Q: What does r²SCAN give for Mg3Pd intermetallic [P6_3/mmc]?
A: The volume is 19.4 A^3/atom.
Experimentally, Mg3Pd (P63cm) has a volume of 19.39 Å³/atom (293 K, diffraction).